DFT results

Mg3SSe2 (I-4m2, No. 119) by DFT (PBE) -> density 2.848 g/cm³, mean distance to the nearest neighbour 2.536 Å, lattice constant a 4.169 Å, lattice constant c 17.64 Å, mean distance from the Mg site to its 4 nearest neighbours 2.551 Å
P2Pb2O7 (Fd-3m, No. 227) by r2SCAN meta-GGA -> density 7.899 g/cm³, mean distance to the nearest neighbour 1.939 Å, lattice constant a 9.965 Å, mean distance from the P site to its 6 nearest neighbours 1.857 Å; vs measured: P2Pb2O7 (P-1): density 6.52 g/cm³
ZrAlPbLaO6 (F-43m, No. 216) by r2SCAN meta-GGA -> density 7.470 g/cm³, mean distance to the nearest neighbour 2.095 Å, lattice constant a 7.927 Å, mean distance from the Zr site to its 6 nearest neighbours 2.067 Å
RbCsGeI6 (F-43m, No. 216) by DFT (PBEsol) -> density 4.912 g/cm³, mean distance to the nearest neighbour 3.039 Å, lattice constant a 11.25 Å, mean distance from the Ge site to its 6 nearest neighbours 2.771 Å
Ba2LaAu3O6 (P4/mmm) by DFT (PBEsol) -> density 8.660 g/cm³, mean distance to the nearest neighbour 2.239 Å, lattice constant a 4.130 Å, lattice constant c 12.37 Å, mean distance from the Au site to its first shell of neighbours 2.052 Å
AlB7P8 (Imm2) by PBE+D3(BJ) -> density 2.256 g/cm³, mean distance to the nearest neighbour 1.881 Å, lattice constant a 3.270 Å, lattice constant b 27.38 Å, lattice constant c 5.763 Å, mean distance from the P site to its first shell of neighbours 1.884 Å
VSnSeTe3 (P3m1, No. 156) by rev-vdW-DF2 -> density 6.419 g/cm³, mean distance to the nearest neighbour 2.813 Å, lattice constant a 3.643 Å, lattice constant c 14.21 Å, mean distance from the Sn site to its 6 nearest neighbours 3.001 Å
Re2S3Se (P3m1) by PBE+D3(BJ) -> density 8.720 g/cm³, mean distance to the nearest neighbour 2.415 Å, lattice constant a 3.143 Å, lattice constant c 12.19 Å, mean distance from the Re site to its 6 nearest neighbours 2.436 Å
Fe3Co2Ni (P-3m1) by DFT (PBEsol) -> density 8.595 g/cm³, mean distance to the nearest neighbour 2.424 Å, lattice constant a 3.972 Å, lattice constant c 4.865 Å, mean distance from the Ni site to its 14 nearest neighbours 2.592 Å
WNb2Zr3N6 (Cmmm, No. 65) by DFT (PBEsol) -> density 9.147 g/cm³, mean distance to the nearest neighbour 2.213 Å, lattice constant a 4.439 Å, lattice constant b 13.34 Å, lattice constant c 4.459 Å, mean distance from the Zr site to its 6 nearest neighbours 2.224 Å
TiNbTaN3 (Amm2, No. 38) by r2SCAN meta-GGA -> density 9.585 g/cm³, mean distance to the nearest neighbour 2.195 Å, lattice constant a 2.823 Å, lattice constant b 2.931 Å, lattice constant c 15.23 Å, mean distance from the Ti site to its 6 nearest neighbours 2.193 Å
ordered Cd0.4Zn0.6O (R3m, No. 160) by DFT (PBEsol) -> density 6.176 g/cm³, mean distance to the nearest neighbour 2.002 Å, lattice constant a 3.331 Å, lattice constant c 42.05 Å, mean distance from the Cd site to its 4 nearest neighbours 2.168 Å
MgCdTe2 (P-4m2) by DFT (PBEsol) -> density 4.809 g/cm³, mean distance to the nearest neighbour 2.794 Å, lattice constant a 4.582 Å, lattice constant c 6.444 Å, mean distance from the Cd site to its 4 nearest neighbours 2.815 Å
Co3Mn (R-3m, No. 166) by DFT (PBEsol) -> density 8.826 g/cm³, mean distance to the nearest neighbour 2.416 Å, lattice constant a 7.884 Å, lattice constant c 2.430 Å, mean distance from the Co site to its 8 nearest neighbours 2.419 Å
alpha-CsCl (Pm-3m), -0.75% biaxial strain in the (001) plane by DFT (PBEsol) -> density 4.190 g/cm³, mean distance to the nearest neighbour 3.513 Å, shortest distance from Cl to its first shell of neighbours 3.513 Å, longest distance from Cl to its first shell of neighbours 3.513 Å, strain normal to the (001) plane 0.379 %; vs measured: unstrained CsCl (CsCl structure, Pm-3m): density 3.988 g/cm³ (298 K, X-ray density, X-ray diffraction)
Zn2EuNa (P4/mmm, No. 123) by DFT (PBE) (remark: not the ground state) -> density 5.051 g/cm³, mean distance to the nearest neighbour 3.192 Å, lattice constant a 3.660 Å, lattice constant c 7.504 Å, mean distance from the Zn site to its 14 nearest neighbours 3.408 Å
BiSbS3 (R3m) by PBE+D3(BJ) -> density 5.792 g/cm³, mean distance to the nearest neighbour 2.734 Å, lattice constant a 3.945 Å, lattice constant c 27.25 Å, mean distance from the S site to its first shell of neighbours 2.807 Å
spinel Al2ZnS4, uniaxial strain ∥ [110]: -0.8% by DFT (PBE) -> density 3.213 g/cm³, mean distance to the nearest neighbour 2.370 Å, shortest distance from Al to its first shell of neighbours 2.422 Å, longest distance from Al to its first shell of neighbours 2.435 Å, mean transverse strain 0.212 %; vs measured: unstrained Al2ZnS4 (spinel, Fd-3m): density 3.28 g/cm³ (X-ray density)
In2NAs (P-4m2, No. 115) by DFT (PBE) -> density 5.984 g/cm³, mean distance to the nearest neighbour 2.361 Å, lattice constant a 3.973 Å, lattice constant c 5.602 Å, mean distance from the N site to its 4 nearest neighbours 2.281 Å
VMnO4 (Cmmm, No. 65) by DFT (PBEsol) -> density 5.027 g/cm³, mean distance to the nearest neighbour 1.884 Å, lattice constant a 6.290 Å, lattice constant b 6.356 Å, lattice constant c 2.807 Å, mean distance from the Mn site to its 6 nearest neighbours 1.889 Å
InBN2 (P3m1) by DFT (PBEsol) -> density 6.142 g/cm³, mean distance to the nearest neighbour 1.702 Å, lattice constant a 3.040 Å, lattice constant c 5.189 Å, mean distance from the In site to its 4 nearest neighbours 2.077 Å
SiS2 (P42/mnm) by DFT-LDA -> density 3.039 g/cm³, mean distance to the nearest neighbour 2.229 Å, lattice constant a 5.503 Å, lattice constant c 3.327 Å, mean distance from the S site to its 3 nearest neighbours 2.289 Å; vs measured: SiS2 (orthorhombic, Ibam): density 2.02 g/cm³
ScZnRbN2 (P-4m2, No. 115) by DFT (PBE) -> density 3.818 g/cm³, mean distance to the nearest neighbour 2.317 Å, lattice constant a 3.843 Å, lattice constant c 6.590 Å, mean distance from the Zn site to its 4 nearest neighbours 2.134 Å
NbAl2 (P6/mmm, No. 191) by DFT (PBEsol) -> density 5.080 g/cm³, mean distance to the nearest neighbour 2.646 Å, lattice constant a 4.449 Å, lattice constant c 2.801 Å, mean distance from the Nb site to its 14 nearest neighbours 2.908 Å
InLuN2 (P4/mmm, No. 123) by DFT (PBE) -> density 9.921 g/cm³, mean distance to the nearest neighbour 2.368 Å, lattice constant a 3.348 Å, lattice constant c 4.744 Å, mean distance from the Lu site to its 6 nearest neighbours 2.369 Å
wurtzite InN (P63mc, No. 186) by DFT (PBEsol) -> density 6.889 g/cm³, mean distance to the nearest neighbour 2.159 Å, lattice constant a 3.541 Å, lattice constant c 5.721 Å, mean distance from the In site to its 4 nearest neighbours 2.161 Å; vs measured: density 6.81 g/cm³ (298 K), a = 3.533, c = 5.692 Å
PdSe2 (Pa-3, No. 205), uniaxial strain ∥ [001]: +2.4% by rev-vdW-DF2 -> density 7.247 g/cm³, mean distance to the nearest neighbour 2.501 Å, shortest distance from Pd to its first shell of neighbours 2.583 Å, longest distance from Pd to its first shell of neighbours 2.657 Å, mean transverse strain -0.996 %; vs measured: unstrained PdSe2 (distorted pyrite-type orthorhombic, Pbca): density 6.77 g/cm³
Ta2Mo2S7Se (P3m1) by PBE+D3(BJ) -> density 6.465 g/cm³, mean distance to the nearest neighbour 2.445 Å, lattice constant a 3.242 Å, lattice constant c 24.19 Å, mean distance from the Ta site to its 6 nearest neighbours 2.481 Å
4H-Ge (P63/mmc) by DFT (PBEsol) -> density 5.289 g/cm³, mean distance to the nearest neighbour 2.451 Å, lattice constant a 4.007 Å, lattice constant c 13.12 Å, shortest distance from Ge to another atom 2.448 Å; vs measured: a = 3.99, c = 13.107 Å (4-layer polytype, powder X-ray diffraction refinement); Ge (diamond cubic, Fd-3m): density 5.323 g/cm³ (293 K)
monoclinic TaLaO4 by DFT (PBE) -> density 7.613 g/cm³, mean distance to the nearest neighbour 2.040 Å, lattice constant a 7.764 Å, lattice constant b 5.590 Å, lattice constant c 7.863 Å, β of the conventional cell 101.1 °; vs measured: a = 7.63, b = 5.579, c = 7.822 Å (monoclinic P21/c, ceramic, 303 K, powder diffraction, on the paper's own axes)
tolbachite (CuCl2) (C2/m, No. 12) by PBE+D3(BJ) -> density 3.478 g/cm³, mean distance to the nearest neighbour 2.284 Å, lattice constant a 6.829 Å, lattice constant b 3.313 Å, lattice constant c 6.533 Å, β of the conventional cell 119.7 °; vs measured: density 3.39 g/cm³ (293 to 298 K), a = 6.897, b = 3.296, c = 6.816 Å (monoclinic layered, 293 K, x-ray powder diffraction, on the paper's own axes)
BiSbSe4 (P-6m2, No. 187) by DFT (PBEsol) -> density 6.985 g/cm³, mean distance to the nearest neighbour 2.890 Å, lattice constant a 3.907 Å, lattice constant c 11.63 Å, mean distance from the Se site to its 6 nearest neighbours 3.021 Å